{"formula": "CsO3Cl", "sg": "R3m", "case": "-1.5% biaxial strain in the (11-20) plane", "xc": "PBE0@PBE", "calculated lowest direct band-gap energy E_dir [eV]": 7.814}
{"formula": "Bi2InGaO6", "sg": "R3", "xc": "PBEsol", "calculated lowest direct band-gap energy E_dir [eV]": 1.626}
{"formula": "monoclinic TaNbO5", "sg": "Pm, no. 6", "xc": "HSE06+D3(BJ)", "calculated lowest direct band-gap energy E_dir [eV]": 3.785}
{"formula": "AlGa3O6", "sg": "R3", "xc": "HSE06@PBE", "calculated lowest direct band-gap energy E_dir [eV]": 5.227, "measured": "Al0.5Ga1.5O3 (alloy, monoclinic beta, C2/m): band gap 5.15 eV (film, XPS energy loss onset)"}